Benchmark for polar corundum FeGaO3

Bulk modulus. Calculations give 223 GPa with r2SCAN+U, 228 GPa with r2SCAN+U+rVV10 and 223 GPa with r2SCAN. Measurements give 223 GPa (powder, synchrotron X-ray diffraction in a diamond anvil cell).